DFT results

Q: What does r²SCAN+SOC give for Hf3Nb3Pt2 (space group Pmm2) (-1.5% uniaxial strain along [010])?
A: The volume is 18 Å³ per atom.

Q: What does SevenNet-l3i5 (machine-learned potential) give for AsF4Rb (space group #5)?
A: The shear modulus (Hill average) is 5.96 GPa, the Young's modulus (Hill average) is 15.46 GPa, the Poisson's ratio (Hill average) is 0.296, the longitudinal speed of sound in a polycrystal is 2.529 km/s, the transverse speed of sound in a polycrystal is 1.361 km/s and the elastic Debye temperature is 165.8 K.

Task: estimate the DFT (PBEsol) result for PdFe5B2 (space group Immm).
Answer: longitudinal speed of sound in a polycrystal 6.293 km/s, transverse speed of sound in a polycrystal 3.163 km/s and elastic Debye temperature 486.5 K

Task: estimate the DFT (PBEsol) result for ZrPd2In (space group Fm-3m).
Answer: elastic constant C44 67.05 GPa, Poisson's ratio (Hill average) 0.388, longitudinal speed of sound in a polycrystal 4.572 km/s, transverse speed of sound in a polycrystal 1.954 km/s and elastic Debye temperature 253.7 K
When ZrPd2In (Fm-3m) is measured, the Debye temperature is 236 K (Heusler, ceramic, calorimetric, specific heat).